Calculated properties

At the rev-vdW-DF2 level, monoclinic tungsten diphosphide shows a volume per atom of 14.8 Å3/atom. In the lab, it shows a volume of 14.60 Å³/atom (diffraction).

According to r2SCAN, NaPt₄Sb₂ [R3̄m, No. 166] (in the NaCu₄Sb₂ lattice) has a mean nearest-neighbour distance of 2.643 Å and a mean distance between the Pt site and its first-shell neighbors of 2.855 Å.

According to PBE, NaLi₂CuTiSe₄ [P4̄2m, No. 111] ((001) in-plane biaxial strain of -2%) has a volume per atom of 24.6 Å3/atom.

According to PBE, Zr3Cr2Ga6 [Pmmn] has an a of 5.363 Å, a lattice constant b of 8.786 Å and a c lattice constant of 7.775 Å.

At the PBE level, zirconium monosilicide [Cmmm, No. 65] (remark: without LO-TO splitting) shows a highest Γ-point phonon frequency of 318 cm-1.

At the EAM (force field) level, NiTa₂ [Fm3̄m, No. 225] (-1.6% [001] uniaxial strain) shows an elastic strain energy of 0.059 meV atom⁻¹ and a uniaxial stress (+ tensile, − compressive) of -0.145 GPa.

At the SCAN level, Mo₄Se₃Te₅ [Pm, No. 6] shows a calculated band-gap energy of 0.00 eV.

At the LDA level, ScSbSe₂Te [R3m, No. 160] shows a C13 of 19.41 GPa, a C33 of 54.04 GPa, a C44 of 19.87 GPa and a ν_H of 0.252.

At the LDA level, Sn₃C₂Ge [I4̄m2, No. 119] shows a volumetric mass density of 6.588 g/cm^3, a mean nearest-neighbour distance of 2.240 Å, an a of 3.264 Å, a c lattice constant of 21.43 Å and a mean distance between the Sn site and its first-shell neighbors of 2.703 Å.

At the r2SCAN level, In₂Ga₂AlSb₅ [Imm2, No. 44] shows a calculated lowest direct bandgap of 0.198 eV.

At the PBEsol level, titanium orthosilicate [Cmmm, No. 65] shows a harmonic mean of the directional hole effective masses of 1.791 m₀, a shear modulus (VRH average) of 149.5 GPa, an E_VRH of 375.6 GPa, a ν_H of 0.256 and an aggregate compressional wave velocity V_P of 10.35 km/s.

According to WC, L12 zirconium trialuminide has a volume per atom of 16.9 Å3/atom. Experiment gives ZrAl3 (I4/mmm) a volume of 17.28 Å³/atom (diffraction).